According to PBE, NaCl-type barium monoselenide has a volume of 36.9 Å³ per atom. When it is measured, the volume is 35.94 Å³/atom (diffraction).
At the r²SCAN level, cesium manganese triiodide [#194] shows a volume of 41.3 Å³ per atom. Measurements on it find a volume of 40.42 Å³/atom (diffraction).